* Ni2In-type dicobalt germanide (10-12): r2SCAN (remark: perhaps lowered by a distortion) γ_surf 1.40 J m-2
* aluminum monotelluride (space group P63/mmc): HSE06 calculated direct gap E_g^dir 2.38 eV, calculated E_gap with SO coupling 1.33 eV
* Sr6ScAl(BO3)6 (space group R-3): r2SCAN shear modulus of elasticity 55 GPa, tensile modulus 139 GPa
* GdICl2 (space group P21/m): an estimate of Ce³⁺'s light (PBEsol ΔSCF and a learned potential's force constants) estimated Ce³⁺ Stokes shift 0.26 eV, predicted full width at half maximum of each of the two Ce³⁺ emission sub-bands at 300 K 196 meV
* MgPt5 (space group Cmmm), compare: elements: RPBE volume V from the Hammer–Hansen–Nørskov functional (RPBE) 15.87 Å3/atom, formation energy computed using the RPBE functional -0.400 eV atom⁻¹
* CdAu2GeTe2S2 (space group C2): r2SCAN+rVV10 atomic volume 26.1 Å3/atom
* Ag2HgSiSe3S (space group Cm): r2SCAN ΔH_f -0.34 eV atom⁻¹
* double perovskite Ba2YSbO6 (space group Fm-3m), hydrogen interstitial defect: the study of a defect (r2SCAN, against HSE06's band edges) defect formation enthalpy at mid-gap E_F under the growth conditions most favourable to the defect 1.52 eV
* wurtzite cadmium selenide: r2SCAN+rVV10 bulk modulus 54 GPa [experiment: bulk modulus 53 GPa (wurtzite)]
* SrRuO4 (114) (space group I41/a): r2SCAN (remark: perhaps lowered by a distortion) γ_surf 0.52 J m-2
* TiNb3C4 (space group R-3m): r2SCAN crystallographic density D_x 7.08 g/cm3, formation energy ΔE_cp relative to the most competing phases 10 meV per atom, atomization energy per atom 7.54 eV atom⁻¹, DOS at E_F 0.34 per eV per atom
* Na2AgIn2 (space group R-3m): r2SCAN atomic volume 22.7 Å3/atom